PBE run on CsMn₂P₂ (space group I4/mmm), (101) slab, 11.1 Å thick film finished: electronic density of states near the Fermi level (within about 0.2 eV) = 0.564 states/eV per atom, spin polarization near EF = -47.94 %, maximum spin magnetic moment on a single atom = 2.933 Bohr magnetons
r2SCAN run on hexagonal zinc sulfide, point defect P_{S}, site fraction 1/18 finished: substitution energy = 2.7 eV
PBE+U run on VCr₂AlO₆ (space group R3) (remark: not the ground state) finished: maximum spin magnetic moment on a single atom = 2.989 Bohr magnetons
PBE run on Na₂CoRuO₄ (space group C2/m) finished: electronic density of states near the Fermi level (within about 0.2 eV) = 0.574 states/eV per atom, spin polarization near EF = -73.05 %, maximum spin magnetic moment on a single atom = 2.576 Bohr magnetons
PBE run on Ga₄As₃P (space group P-43m) finished: cell volume per atom = 23 Å^3/atom
PBEsol run on In₄PAs₂Sb (space group P3m1), point defect Ge_{P}, site fraction 1/4 finished: substitution energy = 0.8 eV
PBE run on InSb (indium antimonide), (110)-oriented film, approx. thickness 12 Å, Bi instead of the outermost Sb finished: electron affinity χ = 3.6 eV
PBEsol run on Ti₄IrNi₃Si₄ (space group Pm), neutral point defect Ir_{Ni} (site 3 of 3), calculated in a cell of 24 atoms finished: electronic density of states near the Fermi level (within about 0.4 eV) = 0.622 states/eV per atom
PBEsol run on CaGa (space group Cmcm), (100) surface, 5.9 Å film finished: ⟨dNN⟩ = 2.840 angstrom, slab thickness d between the centres of the outermost atoms = 3.941 angstrom, shortest interatomic distance = 2.590 angstrom
r²SCAN+rVV10 run on rock-salt magnesium oxide, neutral point defect Va_{O}, 54-atom host supercell, Mg-rich regime finished: formation energy E_f = 1.5 eV
r2SCAN run on ZrNbCN (space group R3m), (11-20) slab, 4.8 Å thick film (remark: doubtful: it includes the strain energy of another functional's geometry) finished: specific surface energy = 3.0 J m⁻²
PBE run on Sr₄Pt₃AuAs₄ (space group P6₃/mmc) finished: D_calc = 8.072 g/cm^3, ⟨dNN⟩ = 2.780 angstrom, lattice parameter along the a axis = 8.682 angstrom, lattice constant c = 9.028 angstrom, mean separation ⟨d⟩ between platinum and its 3 closest neighbors = 2.482 angstrom, mean separation ⟨d⟩ between gold and its 3 closest neighbors = 2.582 angstrom
PET-OMAD-S (machine-learned potential) run on Si2CGe (space group R3m) finished: ΔHf = 0.3 eV atom⁻¹
PBEsol run on frohbergite (iron ditelluride), point defect Sb_{Te}, site fraction 1/16 finished: electronic density of states near the Fermi level (within about 0.4 eV) = 0.396 states/eV per atom
PBEsol run on NiCu5 (space group C2/m), (100) surface, 8.2 Å film finished: specific surface energy = 1.7 J m⁻²
PBEsol run on Mg₂CdZnS₄ (space group Pm) finished: vt (polycrystal) = 2.461 km/s, Debye temperature (elastic) = 293.1 K
PBE run on CoZn (space group P6₃/mmc) finished: lattice parameter along the a axis = 2.604 angstrom, lattice constant c = 8.349 angstrom, D_calc = 8.419 g/cm^3, ⟨dNN⟩ = 2.572 angstrom, shortest interatomic distance = 2.572 angstrom
PBE run on NaYS2 (space group R-3m), neutral Na interstitial, 28-atom cell, from the pure elements (remark: doubtful: it includes the strain energy of another functional's geometry) finished: formation energy E_f = 1.6 eV
PBEsol run on Ba₂SnTiO₆ (space group Fm-3m), point defect Fe_{Ti}, site fraction 1/4 finished: substitution energy = 6.9 eV
LDA run on B2NP (space group R3m), (11-20) surface, 4.4 Å film finished: calculated band gap = 0.0 eV
RPBE run on In₂Ga₂Se₃Te (space group P3m1), point defect Bi_{Te}, site fraction 1/4 (remark: doubtful: it includes the strain energy of another functional's geometry) finished: substitution energy = 1.1 eV
HSE06 run on YScAlN₃ (space group P3m1), (11-20) slab, 9.5 Å thick film finished: electron affinity χ = 1.7 eV
PBE+D3(BJ) run on K2Pb3C3O9F2 (space group P63/mmc) finished: lattice parameter along the a axis = 5.319 angstrom, lattice constant c = 23.32 angstrom, D_calc = 5.335 g/cm^3, ⟨dNN⟩ = 1.716 angstrom, average layer-to-layer distance = 11.66 angstrom [experiment: a = 5.299, c = 23.233 Å (293 K, diffraction)]
CHGNet 0.3.0 (machine-learned potential) run on dhcp lanthanum finished: cell volume per atom = 38 Å^3/atom [experiment: volume = 37.42 Å³/atom (diffraction)]
PBE run on Zn₂STe (space group P-4m2), neutral point defect Va_{Te}, calculated in a cell of 32 atoms finished: mean radial shift ⟨Δr⟩ of the defect's first neighbours (negative if inward) = -0.118 angstrom, largest displacement of a host atom = 0.802 angstrom
PBEsol run on ZnGeCSe (space group I2₁2₁2₁), neutral point defect Cuᵢ, pure-element reservoirs, 32-atom supercell finished: formation energy E_f = 1.8 eV
HSE06@PBE run on wurtzite AlN (space group P63mc) finished: calculated band gap = 5.5 eV [experiment: band gap = 6.2 eV (2H, direct)]
PBE run on TiCuSb (space group P6₃/mmc), (11-20) slab, 9.0 Å thick film finished: electronic density of states near the Fermi level (within about 0.2 eV) = 1.099 states/eV per atom
PBEsol run on Ti₂TaWN₄ (space group P3m1), point defect O_{N} (next to 3 Ti and 3 W), site fraction 1/16 finished: lattice parameter along the a axis = 2.876 angstrom, lattice constant c = 11.11 angstrom, mean dopant-site bond length (CN = 6) = 2.195 angstrom, volumetric strain based on volume per atom = 0.185 %
PET-OMat-S (machine-learned potential) run on TiWGe₂Si₂ (space group F222) finished: ΔHf = -0.3 eV atom⁻¹
revPBE run on YScGa₂O₆ (space group R3) finished: ΔHf = -2.5 eV atom⁻¹
PW91 run on YSc₂InN₄ (space group I-4m2), (100) slab, 9.3 Å thick film (remark: doubtful: it includes the strain energy of another functional's geometry) finished: specific surface energy = 0.9 J m⁻²